According to M06-HF, ZnYAsO (P4/nmm) has a calculated smallest valence-to-conduction band gap at the same k-point of 6.222 eV. Measurements on ZnYAsO (P4/nmm) find a band gap of 1.9 eV (optical).

At the GGA-PBEsol level, In3Fe (P4_2/mnm) shows a calculated smallest valence-to-conduction band gap at the same k-point of 0.318 eV.

At the r2SCAN+rVV10 level, TaLaPb2O6 (R-3) shows a calculated smallest valence-to-conduction band gap at the same k-point of 3.195 eV.

According to evGW0@r2SCAN, CdBe3Te4 (Pmm2) has a calculated smallest valence-to-conduction band gap at the same k-point of 2.805 eV.

According to HSE06, chalcopyrite ZnSiP2 (under uniaxial strain of +1.6% in the [100] direction) has a calculated smallest valence-to-conduction band gap at the same k-point of 1.963 eV, an energy relative to the unstrained structure of 1.597 meV atom⁻¹ and a uniaxial stress (tension positive) of 1.746 GPa. When unstrained ZnSiP2 (I-42d) is measured, the smallest direct gap is 2.96 eV (300 K, electroreflectance).

At the HSE06 level, TiCu3LiTe4 (P-43m) (under biaxial strain of +4.5% in the (111) plane) shows a calculated smallest valence-to-conduction band gap at the same k-point of 2.089 eV, an energy relative to the unstrained structure of 17.93 meV atom⁻¹ and a mean in-plane stress σ_∥ (positive = tensile) of 2.432 GPa.

At the HSE06 level, Si13C (I-4m2) shows a calculated smallest valence-to-conduction band gap at the same k-point of 0.367 eV.

At the HSE03 level, Ba3P2O2S6 (P-3m1) shows a calculated smallest valence-to-conduction band gap at the same k-point of 2.897 eV.

At the PBEsol+D3 level, HgAg2SiS3Se (Cm) shows a calculated smallest valence-to-conduction band gap at the same k-point of 0.598 eV.

At the TM level, Al2B5N6P (R3m) (+3% biaxial strain parallel to (0001), zero out-of-plane strain) (remark: doubtful: the gap is so narrow that the bands may be crossed or inverted) shows a calculated smallest valence-to-conduction band gap at the same k-point of 1.278 eV.

At the DD-r2SCANH level, Na2TaBiO6 (R3) shows a calculated smallest valence-to-conduction band gap at the same k-point of 3.625 eV.

According to vdW-DF-cx, Mg2C (Fm-3m) (under biaxial strain of -1.5% in the (001) plane) has a calculated smallest valence-to-conduction band gap at the same k-point of 1.443 eV.

According to GGA-PBEsol, GaPSSe3 (P1) (under biaxial strain of +1.5% in the (001) plane) has a calculated smallest valence-to-conduction band gap at the same k-point of 1.795 eV.

According to HISS+SOC, Hf3Sr2O8 (C2/m) (external pressure of 4.5 GPa) has a calculated smallest valence-to-conduction band gap at the same k-point of 7.022 eV.

According to B3PW91, PbFCl-type LaSF has a calculated smallest valence-to-conduction band gap at the same k-point of 2.818 eV. As measured, LaSF (P4/nmm) has an optical gap of 3.0 eV (tetragonal, PbFCl type, diffuse reflectance).

At the revM11 level, Al2BPAs2 (P3m1) (external pressure of 6 GPa) shows a calculated smallest valence-to-conduction band gap at the same k-point of 5.756 eV.

According to GGA-PBEsol, C3Si (Pmma) has a calculated smallest valence-to-conduction band gap at the same k-point of 0.501 eV.

According to r2SCAN+rVV10, TaCuO3 (R-3c) has a calculated smallest valence-to-conduction band gap at the same k-point of 0.958 eV. When TaCuO3 (R-3c) is measured, the band gap is 2.23 eV (powder, diffuse reflectance).

At the DD-RSH-CAM level, Te4Sb3AsCl4 (Cm) (-3% biaxial strain parallel to (001), zero out-of-plane strain) shows a calculated smallest valence-to-conduction band gap at the same k-point of 1.181 eV.

According to MGGAC, AlSeH (P1) (on the lattice of GaSeH) has a calculated smallest valence-to-conduction band gap at the same k-point of 3.383 eV.

According to LDA, NbCd2YO6 (R3) has a calculated smallest valence-to-conduction band gap at the same k-point of 2.657 eV.

According to HSE06, Al2GaInSb2As2 (Cm) (+3.6% strain along the [010] axis, no transverse cell relaxation) has a calculated smallest valence-to-conduction band gap at the same k-point of 0.856 eV, an energy relative to the unstrained structure of 11.43 meV atom⁻¹ and a uniaxial stress (tension positive) of 3.621 GPa.

At the HSE06 level, Rb3ClBr2 (P-3m1) shows a calculated smallest valence-to-conduction band gap at the same k-point of 5.508 eV.

According to evGW0@r2SCAN, ordered AuBr0.5I0.5 (P-42_1m) (under uniaxial strain of +1% in the [110] direction) has a calculated smallest valence-to-conduction band gap at the same k-point of 2.761 eV.